When Al1 Ge1 Re1 (P4/nmm, tetragonal) is calculated with evGW0@r2SCAN, the theoretical band gap is 0.34 eV.
We ran evGW0@r2SCAN on As2 Se3 (C2/m, monoclinic) and found that its theoretical band gap is 1.13 eV. In the lab, As2 Se3 (P21/c) shows a band gap of 1.99 eV (an indirect gap, at 10 K, by electroabsorption, on a single crystal).
We ran HSE06 on Sn2Si3Ge3 (Pm) (+2% uniaxial strain along [001]) and found that its theoretical band gap is 0.39 eV.
We ran LDA (VWN) on Ba1 Ca1 Si4 (C222_1, orthorhombic) and found that its theoretical band gap is 0.00 eV.
When rock-salt BaO (Fm-3m) (-1% biaxial strain in the (001) plane) is calculated with HSE06, the theoretical band gap is 3.18 eV. Experimentally, unstrained BaO (Fm-3m) has a band gap of 4.2 eV (single crystal).
We ran AM05 on C3 Si2 Zr1 (Imm2, orthorhombic) (-3% uniaxial deformation along [010]) and found that its theoretical band gap is 0.43 eV.
When Cd2 Cs2 S1 Se2 (C2/m, monoclinic) is calculated with evGW@r2SCAN, the theoretical band gap is 3.02 eV.
We ran r2SCAN+SOC on Co1 Fe1 Ga1 Rh1 (Pmmm, orthorhombic) and found that its theoretical band gap is 0.00 eV.
When LaAgMo2O8 (I-4) (+3% biaxial strain in the (001) plane) is calculated with HSE06, the theoretical band gap is 4.08 eV.
We ran HSE06 on Mo6 Nb1 Ta1 (Amm2, orthorhombic) and found that its theoretical band gap is 0.00 eV.
When Ir1 V1 Zr1 (Imma, orthorhombic) is calculated with HSE06, the theoretical band gap is 0.00 eV.
We ran optB86b-vdW on As3 Bi1 Hg2 Sn2 (C2, monoclinic) and found that its theoretical band gap is 0.00 eV.
When Ag2 La1 Ni3 (Cmmm, orthorhombic) (in the LaNi3Cu2 lattice) is calculated with SG4, the theoretical band gap is 0.00 eV.
We ran r2SCAN+rVV10 on Ba2 Bi1 O6 (Fm-3m, cubic) and found that its theoretical band gap is 0.00 eV.
When Ag1 C2 Rb1 (P4/mmm, tetragonal) is calculated with DD-r2SCANH, the theoretical band gap is 4.83 eV.
When Co1 La1 Ni1 P2 (I-4m2, tetragonal) is calculated with r²SCAN, the theoretical band gap is 0.00 eV.
When Br1 Cl4 I1 K2 S1 (I4, tetragonal) is calculated with r2SCAN-L, the theoretical band gap is 1.57 eV.
We ran WC on Al4 Ga1 N5 (I4/m, tetragonal) (+0.5% uniaxial deformation along [001]) and found that its theoretical band gap is 3.27 eV.
We ran HSE06 on InAl4P5 (R3m) (at 4.5 GPa) and found that its theoretical band gap is 1.62 eV.
We ran PBEsol on Ca4GeSe5 (I4) and found that its theoretical band gap is 1.90 eV.
We ran HSEsol on B2NP (P3m1) (+2% biaxial strain in the (10-10) plane) and found that its theoretical band gap is 0.80 eV.
When N4 Ta2 Ti1 W1 (P3m1, trigonal) is calculated with HSE06, the theoretical band gap is 0.00 eV.
When tetragonal SrTiO3 (I4/mcm) is calculated with DD-PBE0, the theoretical band gap is 3.43 eV. In experiments on it, the band gap is 3.22 eV (perovskite, single crystal, 8 K, photoluminescence).
We ran r2SCAN+D3(BJ) on Ca1 O2 (Pa-3, cubic) and found that its theoretical band gap is 4.11 eV.